DFT results

r²SCAN+rVV10 gives VFeSb (space group F4̄3m, cubic) a calculated bandgap of 0.0 eV.

r²SCAN predicts that Li₂CuSbS₄(110) (space group I4̄2m, tetragonal) has a surface energy σ of 0.4 J/m2.

HSE predicts that NaLi2Sb (space group Fm-3m) has a calculated bandgap of 1.2 eV.

r²SCAN gives ordered Sn₀.₁Si₀.₉(201̄) (space group Cc, monoclinic) (remark: may be polar) a surface energy σ of 1.4 J/m2.

HSE predicts that HfZrN₂IBr (space group Pm, monoclinic) has a calculated bandgap of 2.8 eV.

r²SCAN predicts that Rb₂Ba₃Mo₃Re₂O₂₀ (space group I4₁/a, tetragonal) has a ρ of 4.98 g/cm³, an energy above the lowest-energy combination of other phases of 11 meV atom⁻¹ and an E_coh of 5.68 eV per atom.

r²SCAN+rVV10 gives ordered Bi₂Se₂.₅S₀.₅ (space group C2/m, monoclinic) a net magnetization of 0.0 Bohr magnetons per atom.

r²SCAN+rVV10 predicts that ZrSiBi (space group I4/mmm, tetragonal) has a net magnetization of 0.0 Bohr magnetons per atom.

HSE06+D3 predicts that LiCd2InS4 (space group P2/m) has a calculated min. direct gap of 2.37 eV, a calculated Eg^SOC of 2.36 eV, a ρ of 4.41 g/cm³ and an energy above the lowest-energy combination of other phases of 79 meV atom⁻¹.

a hydrogen-like model (on r²SCAN+rVV10's band mass) gives I_Te in Na₃(OH)Te (space group R3m, rhombohedral) (remark: a hydrogen-like estimate) a dopant donor level below the CBM (HSE06) of 0.02 eV and an ionisation energy of the defect's deepest level with respect to the nearer band edge (HSE06) of 0.02 eV.

r²SCAN+D4 predicts that BiOI (space group R3̄m, rhombohedral) has a ρ of 7.57 g/cm³. In experiments on BiOI (P4/nmm), the density is 7.922 g/cm³.

r²SCAN+rVV10 predicts that orthorhombic Bi₂Se₃ (space group Pnma, orthorhombic) has an average volume per atom of 30 Å³ per atom. Experimentally, Bi2Se3 (Pnma) has a volume of 28.11 Å³/atom (diffraction).

r²SCAN gives FeWN2 (space group P-6m2) a calculated bandgap of 0.0 eV.

r²SCAN predicts that ZrTa₈Ni₁₈ (space group I4/mmm, tetragonal) has a shear modulus of 84 GPa and a Young's modulus of 225 GPa.

HSE06+D3 gives TlIn₂O₃(OH)₃ (space group Pmn2₁, orthorhombic) a net magnetization of 0.0 Bohr magnetons per atom.

r²SCAN+rVV10 gives (NH₄)₂Cd(NH₃)₂(C₂O₄)Cl₂ (space group P1̄, triclinic) an E_form of -0.8 eV per atom.